First-principles data

HZO (space group Pmmn, orthorhombic), -1% equibiaxial strain in (001) by vdW-DF-cx → mean electron effective mass 0.94 electron masses
SnPtS2Te2 (space group P2/m, monoclinic), +1.5% equibiaxial strain in (001) by optB86b-vdW → density of states within about 0.2 eV of the Fermi level 0.216 states/eV per atom
potassium gold iron hydride (K2AuFeH6) (space group P4/mmm, tetragonal) by DFT-PBE → net magnetic moment 0.22 μB per atom
t-zirconia, [001] axis strained uniaxially by +3% by DFT-PBEsol (remark: without LO-TO splitting) → highest zone-center phonon frequency 640 cm⁻¹ [lab value: unstrained ZrO2 (tetragonal, P42/nmc): highest zone-centre phonon 648 cm⁻¹ (powder, Raman spectroscopy)]
iron nickel boride (FeNi3B4) (space group Cm, monoclinic), +0.75% shear, axes [010] and [001] by DFT-PBEsol → density of states within about 0.2 eV of the Fermi level 0.387 states/eV per atom, spin polarisation near the Fermi level 19.59 %, largest spin moment on one atom 0.434 μB, energy relative to the unstrained cell 0.219 meV/atom, shear stress 1.191 GPa
FeSe (space group P4/nmm), on the lattice of FeTe by DFT (LDA) (remark: without LO-TO splitting) → highest zone-center phonon frequency 361 cm⁻¹
intermetallic Ag2CuSn (space group P3m1, trigonal), at 10 GPa by DFT-r2SCAN (remark: doubtful) → mean Fermi velocity 10.48 10⁵ m/s
potassium nickel zinc fluoride (KNi2ZnF7) (space group Imma, orthorhombic) by PBE+U → net magnetic moment 0.00 μB per atom